Calculations on SrAl4 [I4/mmm] (under uniaxial strain of -1.5% in the [001] direction) with PET-MAD-S 1.6 (machine-learned potential) yield a volume per atom of 22 Å³/atom. With DFT-PBEsol, we obtain for IrCuAl [Imma] (at 12 GPa) a volume per atom of 13 Å³/atom. Calculations on wurtzite cadmium oxide with MACE-MPA-0 (machine-learned potential) yield a volume per atom of 17 Å³/atom. Experimentally, CdO (Fm-3m) has a volume of 12.95 Å³/atom (diffraction). Calculations on PdRhCo4Pt2 [P2/m] with DFT-PBEsol yield an average of the 12 shortest interatomic distances from the Rh site of 2.616 Å.